First-principles data

crystal	symmetry	system	functional	remark	result	experimental value
rhombohedral SnAl₂GeO₆	R3, #146	-	LDA	doubtful: it includes the strain energy of another functional's geometry	ΔH_f -2.4 eV/atom	-
Sn3GeS5Se3	-	sheet	PBEsol	-	enthalpy of mixing from the two-dimensional end members Sn₄S₅Se₃ and Ge₄S₅Se₃ of the same structure type 9.869 meV per atom	-
rock-salt GeTe	-	(1 0 0) surface plane, thickness t = 18.0 Å	PBEsol	-	EA 3.9 eV	GeTe (R3m): electron affinity = 4.2 eV (2e+20 carriers per cm³, from Al-Al2O3-GeTe junction, tunnelling)
monoclinic ScVAs₂Br₂	Pm, #6	two-dimensional (2D) nanosheet, 2 ML	PBE+D3(BJ)	doubtful	IP 5.5 eV	-
rhombohedral zirconium titanium niobium nitride ZrTi₂NbN₄	R3m, #160	(11-20) surface plane, thickness t = 4.6 Å	r²SCAN	-	DOS near E_F (about ±0.2 eV) 0.574 states/eV per atom	-
tetragonal Na₂Ti₂Sb₂O	I4/mmm, #139	Mg substitutional on Na, 1 of 10 replaced	r²SCAN+rVV10	doubtful: it includes the strain energy of another functional's geometry	substitutional energy 0.5 eV	-
trigonal Pt₂Ga₃ intermetallic	P-3m1, #164	(0001) surface plane, thickness t = 10.5 Å	PBEsol	doubtful	DOS near E_F (about ±0.2 eV) 0.243 states/eV per atom	-
trigonal gallium aluminum nitride GaAl₅N₆	P31m, #157	Pb substitutional on Al (site 1 of 2), 1 of 15 replaced	PBE	-	calculated largest spacing between adjacent energy levels near the Fermi level 1.819 eV; calculated energy gap between occupied and unoccupied states 0.000 eV	-
trigonal gallium aluminum nitride GaAlN₂	P3m1, #156	(11-20) surface plane, thickness t = 9.5 Å	HSE06@PBE	-	EA 3.2 eV	-
rhombohedral CoAl intermetallic	R-3m, #166	neutral Co vacancy, periodic cell with 32 atoms	PBEsol	doubtful	M_tot per cell 8.092 μB	-
monoclinic In₄TeSe₂S	Cm, #8	-	PET-OMAD-S+D3(BJ) (machine-learned potential)	-	bulk modulus K 32 GPa	-
orthorhombic WMo intermetallic	Cmmm, #65	(0 1 0) surface plane, thickness t = 13.5 Å	PBE	-	DOS near E_F (about ±0.2 eV) 0.682 states/eV per atom	-
tetragonal LaCuGa₃ intermetallic	I4mm, #107	neutral Ga on the Cu site, periodic cell with 25 atoms	r²SCAN	-	DOS near E_F (about ±0.4 eV) 0.281 states/eV per atom	-
orthorhombic thorium germanide ThGe₂	Cmmm, #65	(1 0 0) surface plane, thickness t = 4.0 Å	PBEsol	-	DOS near E_F (about ±0.2 eV) 1.043 states/eV per atom	-
Ga2Te5	I4/m	-	r²SCAN	-	unit-cell edge length a 8.140 angstrom; cell parameter along the c axis 6.917 angstrom; density 5.633 g/cm³; mean nearest-neighbor separation 2.707 angstrom; minimum interatomic distance 2.652 angstrom	a = 7.913, c = 6.848 Å (X-ray diffraction), density = 5.85 g/cm³ (tetragonal)
monoclinic GeSi₃O₈	P2/m, #10	-	HSE06@PBE	-	calculated largest spacing between adjacent energy levels near the Fermi level 5.516 eV; calculated energy gap between occupied and unoccupied states 5.516 eV	-
magnesium oxide MgO	-	(0 0 1) surface plane, thickness t = 6.3 Å	PBEsol	-	mean nearest-neighbor separation 2.098 angstrom; slab thickness between the outermost nuclei 4.265 angstrom; minimum interatomic distance 2.087 angstrom	-
monoclinic Be₃ZnSTeSe₂	Cm, #8	(0 1 0) surface plane, thickness t = 11.4 Å	PBE	-	EA 4.1 eV	-
tetragonal NaLi₂CuTiSe₄	P-42m, #111	-	PBE	doubtful: the cell and its end members may not have kept one structure	ΔH_mix relative to NaCu₃TiSe₄ (P-43m) and NaLi₃TiSe₄ (P-43m) -9.633 meV per atom	-
hexagonal molybdenum niobium telluride MoNbTe₄	P-6m2, #187	Fe substitutional on Mo, 1 of 4 replaced	rVV10	-	substitutional energy 1.2 eV	-
HfSnO4	Cmmm	(010) surface, 10.2 Å film	LDA	-	EA 6.0 eV	-
orthorhombic Pt₂Pd₃ intermetallic	Immm, #71	(1 1 0) surface plane, thickness t = 9.1 Å	EAM (force field)	-	surface energy γ 1.8 J/m2	-
rhombohedral NaLiTaNbO₆	R3, #146	-	MACE-MPA-0+D3(BJ) (machine-learned potential)	-	Debye temperature Θ_D from the average sound velocity 494.5 K	-
orthorhombic GeSi₁₅	Amm2, #38	B substitutional on Si (site 4 of 8), 1 of 30 replaced	PBEsol	-	unit-cell edge length a 7.628 angstrom; b 7.628 angstrom; cell parameter along the c axis 10.80 angstrom; average of the 4 shortest interatomic distances from the doping site 2.076 angstrom; relative change in mean atomic volume -2.877 %	-